Computed values

DFT-PBEsol run on Al₃ScN₄ (R3m, No. 160) finished: calculated VBM–CBM gap = 2.96 eV
hybrid DFT (HSE06) run on Pd₂NiMg (P4/mmm, No. 123) finished: calculated VBM–CBM gap = 0.00 eV
MS0 run on Al₂PdLi (Fm3̄m, No. 225) finished: calculated VBM–CBM gap = 0.00 eV
hybrid DFT (HSE06) run on Al3B2P3As2 (R3m), -1.5% biaxial strain in the (0001) plane finished: calculated VBM–CBM gap = 0.79 eV
DFT (LDA) run on In₂AlGaPAs₃ (Pmm2, No. 25) finished: calculated VBM–CBM gap = 0.57 eV
DFT (r2SCAN) run on KRb₄H₅ (R3̄m, No. 166), ε_biax = -2% in the (0001) plane finished: calculated VBM–CBM gap = 3.31 eV
vdW-DF-C09 run on AlN (Fm-3m), -1.5% biaxial strain in the (111) plane finished: calculated VBM–CBM gap = 4.56 eV; vs observed: unstrained AlN (P63mc): band gap 6.02 eV
CAM-B3LYP run on M'-yttrium tantalate, ε_biax = -2% in the (100) plane finished: calculated VBM–CBM gap = 8.84 eV; vs observed: YTaO4 (P2/c): optical gap 5.1 eV (at an unstated temperature, from absorption and luminescence, on a powder)